Crystal & Symmetry & System & Theory & Volume [Å³ per atom] & experimental value \\
\hline
BaLaFe2O6 & Fm-3m & -1% uniaxial strain along [111] & DFT (PBEsol) & 11.3 & - \\
YGa3N4 & Pc & - & GFN1-xTB (tight binding) & 11.8 & - \\
IrPtCu2Al8 & C222, no. 21 & - & MACE-MPA-0 (machine-learned potential) & 15.5 & - \\
NbCo2Pt & P4/mmm, no. 123 & - & PET-OMat-S (machine-learned potential) & 13.4 & - \\
CsFeHfF7 & Cmcm, no. 63 & - & PBE+U & 15.9 & - \\
MgCdZn2Te4 & Cm, no. 8 & -1.5% biaxial strain in the (001) plane & PET-OMAD-S (machine-learned potential) & 30.3 & - \\
WMo2N3 & P-6m2, no. 187 & +2% biaxial strain in the (11-20) plane & DFT (PBEsol) & 10.1 & - \\
Hf2ZrTi2N5 & Imm2 & +2% biaxial strain in the (001) plane & vdW-DF-cx & 11.1 & - \\
FePt2Ni & P4/mmm, no. 123 & -2.4% uniaxial strain along [001] & DFT (PBE) & 13.6 & - \\
IrPt3Si4 & Pm, no. 6 & -1% uniaxial strain along [001] & DFT (PBEsol) & 14.6 & - \\
Y3MnCo2 & I41/amd, no. 141 & - & DFT (PBE) & 19.6 & - \\
alpha-quartz SiO2 & P3221, no. 154 & - & DFT-LDA & 11.8 & volume = 12.56 Å³/atom (diffraction) \\